Calculated properties

Compound & Space group & System & Method & Remark & Result & observed \\
\hline
wolframite-type ScTaO$_{4}$ & - & - & HSE06 hybrid DFT & - & calculated minimum direct band gap 5.84 eV & - \\
2H-WTe$_{2}$ & - & - & r2SCAN+D4 & - & magnetization M 0.0 μ_B/atom & - \\
Gd$_{2}$ScH$_{3}$S$_{3}$ & P$\bar{6}$2m, hexagonal & - & r2SCAN meta-GGA & - & shear modulus of elasticity 74 GPa; modulus of elasticity in tension 177 GPa & - \\
alpha-LiBO$_{2}$ & - & spin-unpolarized & r2SCAN meta-GGA & - & volume 9 Å³ per atom & LiBO2 (P21/c): volume = 9.26 Å³/atom (diffraction) \\
KMgSn & P4/nmm, tetragonal & - & r2SCAN meta-GGA & - & shear modulus of elasticity 10 GPa; modulus of elasticity in tension 26 GPa & - \\
ThMnGe2 & Cmcm & - & r2SCAN meta-GGA & - & maximum local magnetic moment 3.60 μ_B; magnetization 0.00 T; magnitude of the spin polarization at the Fermi level 0.0 %; energy gain of the FM state over the most stable alternative spin configuration -102 meV per magnetic atom & - \\
Pb$_{4}$GdTe$_{5}$ & C2/m, monoclinic & - & r2SCAN+rVV10 & - & formation energy per atom -0.7 eV atom⁻¹ & - \\
MgAuGa & P-62m & no spin & r2SCAN meta-GGA & - & bulk modulus 86 GPa & - \\
CsSnBrCl$_{2}$ perovskite & P4/mmm, tetragonal & - & HSE06 hybrid DFT & - & calculated energy gap 0.8 eV & CsSnBrCl2 (alloy, Pm-3m): band gap = 2.42 eV (diffuse reflectance) \\
NaVO$_{2}$ & I4$_{1}$/a, tetragonal & - & r2SCAN meta-GGA & - & volume 10 Å³ per atom & - \\
NaFePO$_{5}$ & P1, triclinic & - & HSE06 hybrid DFT & - & calculated energy gap 3.1 eV & - \\
K$_{3}$Ni$_{4}$O$_{8}$ & R$\bar{3}$m, rhombohedral & - & r2SCAN+rVV10 & the magnetic order is undecided & maximum local magnetic moment 1.07 μ_B; magnetization 0.20 T; magnitude of the spin polarization at the Fermi level 100 %; energy gain of the FM state over the most stable alternative spin configuration 4 meV per magnetic atom & - \\
Hf$_{2}$Pd & I4/mcm, tetragonal & - & DFT (PBE) & - & density 12.91 g/cm^3; decomposition energy (negative if stable) 70 meV/atom; crystal binding energy relative to isolated atoms 5.95 eV atom⁻¹; DOS at the Fermi level 0.95 per eV per atom & - \\
K$_{2}$CuF$_{5}$ & Pnma, orthorhombic & - & r2SCAN meta-GGA & - & maximum local magnetic moment 1.18 μ_B; magnetization 0.00 T; energy gain of the FM state over the most stable alternative spin configuration -73 meV per magnetic atom & - \\
Co$_{2}$VO$_{4}$ & I4$_{1}$/amd, tetragonal & double counting: following, kelvin: 600 & PBEsol+DMFT at 600 K, paramagnetic & - & calculated paramagnetic-phase band gap from dynamical mean-field theory 0.0 eV; DMFT long-time local moment along one axis in the paramagnetic state, maximum over sites 2.8 μ_B; maximum instantaneous local moment along a single axis (DMFT) 2.88 μ_B & - \\
MgMn$_{2}$Cl$_{6}$ & Pnnm, orthorhombic & - & r2SCAN+U+rVV10 & - & magnetization M 0.0 μ_B/atom & - \\
Ti$_{2}$RePd & P4/mmm, tetragonal & - & DFT (PBE) & - & volume 16 Å³ per atom & - \\
K$_{4}$HfS$_{4}$ & P$\bar{4}$2$_{1}$c, tetragonal & - & r2SCAN+rVV10 & - & magnetization M 0.0 μ_B/atom & - \\
KSbAsCl$_{7}$ & Ima2, orthorhombic & - & r2SCAN+rVV10 & - & density 2.67 g/cm^3; crystal binding energy relative to isolated atoms 2.84 eV atom⁻¹ & - \\
Ra2ScNbO6 & Cmm2 & - & r2SCAN meta-GGA & - & formation energy per atom -3.3 eV atom⁻¹ & - \\
SiTe$_{2}$ & P4$_{2}$/nmc, tetragonal & - & r2SCAN+rVV10 & - & density 4.98 g/cm^3; decomposition energy (negative if stable) 62 meV/atom; crystal binding energy relative to isolated atoms 3.30 eV atom⁻¹ & SiTe2 (CdI2 type, P-3m1): density = 4.39 g/cm³ (pycnometry) \\
FeAl$_{3}$O$_{6}$ & Pna2$_{1}$, orthorhombic & - & r2SCAN+U & - & density 4.09 g/cm^3; decomposition energy (negative if stable) 34 meV/atom & - \\
Ti$_{2}$Cu$_{4}$Sn$_{3}$ & P3m1, trigonal & (0001) surface & r2SCAN meta-GGA & - & surface energy 0.7 J m⁻² & - \\
Nd3CNCl2 & R3m & - & r2SCAN+rVV10 & 4f levels left out & calculated minimum direct band gap 0.39 eV & - \\
ReSiB & Pnma, orthorhombic & - & r2SCAN meta-GGA & - & density 11.07 g/cm^3; decomposition energy (negative if stable) 73 meV/atom; crystal binding energy relative to isolated atoms 6.48 eV atom⁻¹; DOS at the Fermi level 0.08 per eV per atom & - \\
BaPbMn$_{2}$O$_{6}$ & P6$_{3}$mc, hexagonal & - & r2SCAN meta-GGA & - & calculated energy gap 1.9 eV & - \\
Cu$_{5}$Ni$_{2}$O$_{7}$ & C2/m, monoclinic & - & r2SCAN meta-GGA & - & calculated energy gap 0.9 eV & - \\
Os2VGa & Fm-3m & - & r2SCAN meta-GGA & - & shear modulus of elasticity 143.8 GPa; modulus of elasticity in tension 371 GPa & - \\
K$_{2}$Eu(CO$_{3}$)$_{2}$ & R$\bar{3}$m, rhombohedral & - & r2SCAN meta-GGA & - & calculated minimum direct band gap 0.35 eV & - \\
Lu$_{4}$Y$_{2}$O$_{9}$ & C2/m, monoclinic & - & DD-r2SCANH with spin-orbit coupling & - & offset of the lowest direct gap above the band gap computed with DD-r²SCANH 0.18 eV & - \\
Y$_{2}$U$_{2}$S$_{3}$ & R$\bar{3}$m, rhombohedral & - & r2SCAN meta-GGA & - & bulk modulus 123 GPa & - \\
KBeMnF$_{6}$ & C2/c, monoclinic & - & r2SCAN meta-GGA & the magnetic order is undecided & magnetization M 0.0 μ_B/atom & - \\